DFT results

When GaAl2P3 in I-4m2, No. 119 (with the lattice vectors of GaAl2As3) is calculated with PET-MAD-S 1.6 (machine-learned potential), the bulk modulus is 51 GPa.
When IrCoSi2 in P21, No. 4 is calculated with MACE-MPA-0 (machine-learned potential), the energy of formation is -0.60 eV/atom.
When a 2D sheet of Bi2Sb4Se3Te6 is calculated with hybrid DFT (HSE06), the ionization energy is 5.45 eV.
We ran Stillinger-Weber (force field) on Zn7S3Se2Te2 in Imm2, No. 44 and found that its volume is 23.2 Å³/atom.
When C15 Mg2La in Fd-3m is calculated with PET-OMAD-S (machine-learned potential), the energy of formation is -0.12 eV/atom.
When ordered Ge0.5Si0.5O2 in F-43m, No. 216 is calculated with DFT (PBEsol), the energy of formation is -2.22 eV/atom.
When LaPt3B in P6/mmm, No. 191 (biaxially strained by +0.8% in the (0001) plane) is calculated with LDA+SOC, the density of states within about 0.2 eV of the Fermi level is 0.465 states/eV per atom.
We ran optB88-vdW on PtNi3Al4 in P4/mmm, No. 123 and found that its energy of formation is -0.73 eV/atom.
We ran PET-OMat-S (machine-learned potential) on Cd5Zn3SSe7 in R3m, No. 160 and found that its bulk modulus is 48 GPa.
When Sc3TaO7 in C2221, No. 20 (biaxially strained by +1.6% in the (010) plane) is calculated with DFT (PBEsol), the lattice constant a is 7.320 Å, the lattice constant b is 9.904 Å, the lattice constant c is 7.178 Å, the density is 5.460 g/cm³, the mean distance to the nearest neighbour is 2.021 Å and the shortest distance from Sc to its first shell of neighbours is 2.053 Å.
Experimentally, MgTiO3 (geikielite, R-3) has a band gap of 3.7 eV. We ran DFT (PBE) on orthorhombic perovskite magnesium metatitanate in Pnma, No. 62 and found that its calculated smallest direct gap is 2.406 eV.
We ran DFT (PBE) on KNa2SbI6 in P4/m, No. 83 and found that its lowest optical phonon at the zone centre (negative if imaginary) is -68.23 cm⁻¹.
We ran DFT (LDA) on Ni3Cu3Sn2 in Pm (-3% uniaxial strain along [100]) and found that its volume is 12.5 Å³/atom.
We ran DFT (PBE) on Li6SiWSe8 in P-42m (on the lattice of Li6SiWS8) and found that its density of states within about 0.4 eV of the Fermi level is 0.421 states/eV per atom.
As measured, AlN (F-43m) has a highest zone-centre phonon of 646 cm⁻¹ (film, infrared spectroscopic ellipsometry). We ran DFT (PBEsol) on wurtzite AlN in P63mc (-1.6% biaxial strain in the (10-10) plane) (remark: without LO-TO splitting) and found that its top optical phonon is 734 cm-1.
We ran DFT (r2SCAN) on Ba4BiSb in I4mm (-3% biaxial strain in the (001) plane, other dimensions held) (remark: doubtful) and found that its density of states within about 0.2 eV of the Fermi level is 0.468 states/eV per atom.
We ran DFT (PBE) on CoNiGe2 in Pmn21, No. 31 and found that its volume is 13.5 Å³/atom.
We ran PBE+D3(BJ) on CsPbI3 (caesium lead iodide) in Pm-3m, No. 221 (with the lattice vectors of CsPbBr3) and found that its shear modulus (Hill average) is 13.10 GPa, its Young's modulus (Hill average) is 35.35 GPa, its elastic constant C11 is 92.44 GPa, its elastic constant C12 is 12.26 GPa and its elastic constant C44 is 4.74 GPa.
When In3GaAs2Sb2 in P-4m2, No. 115 (biaxially strained by -0.75% in the (001) plane) is calculated with DFT (PBE), the energy relative to the unstrained cell is 0.774 meV/atom and the mean in-plane stress, positive in tension is -0.510 GPa.
As measured, RbF (Fm-3m) has a volume of 22.43 Å³/atom (diffraction). When rocksalt rubidium fluoride in Fm-3m, No. 225 is calculated with DFT (r2SCAN), the volume is 22.1 Å³/atom.
We ran PET-OMAD-S (machine-learned potential) on Li2BiNbO6 in R3, No. 146 and found that its bulk modulus is 106 GPa.
We ran DFT (PBEsol) on Ba2TiSnO6 in P4/mmm (+1% biaxial strain in the (001) plane) and found that its calculated band gap is 1.84 eV.
When DyFe6Au2Ga4 in Immm, No. 71 is calculated with DFT (PBE), the volume is 14.9 Å³/atom.
We ran rev-vdW-DF2 on PtVGeSi in Pm (-1.5% biaxial strain in the (001) plane) and found that its calculated band gap is 0.00 eV.
We ran LAK on In2BrI in Cm and found that its calculated band gap is 0.96 eV.
We ran HSE06@PBE on MgPdO2 in Pmna, No. 53 and found that its calculated smallest direct gap is 2.926 eV.
When ScGe2SbS5 in P3m1, No. 156 is calculated with DFT (LDA), the elastic constant C13 is 30.25 GPa, the elastic constant C33 is 86.02 GPa, the elastic constant C44 is 34.22 GPa and the Poisson's ratio (Hill average) is 0.238.
We ran DFT (r2SCAN) on Pb2AlTaO6 in P4/mmm, No. 123 (biaxially strained by +1% in the (001) plane) and found that its mean electron mass is 0.45 m_e.
When ordered Mg0.2Zn0.8O in R3m, No. 160 (biaxially strained by -2.25% in the (0001) plane) is calculated with DFT (PBE), the strain normal to the (0001) plane is 1.732 %.
We ran DFT (PBE) on ordered Mg0.5Zn0.5O in R-3m, No. 166 (uniaxial [1-100] strain of -1%) and found that its energy relative to the unstrained cell is 0.865 meV/atom and its uniaxial stress, positive in tension is -2.710 GPa.
We ran PET-OMAD-S (machine-learned potential) on Na3BrI2 in P-3m1, No. 164 (biaxially strained by +1% in the (0001) plane) and found that its energy relative to the unstrained cell is 0.510 meV/atom and its mean in-plane stress, positive in tension is 0.264 GPa.
When AgBiPCl in Pmn21, No. 31 is calculated with PBE+D3(BJ), the lattice constant a is 4.067 Å, the lattice constant b is 10.70 Å, the lattice constant c is 4.258 Å, the density is 6.871 g/cm³, the mean distance to the nearest neighbour is 2.553 Å and the shortest distance from Bi to its first shell of neighbours is 2.715 Å.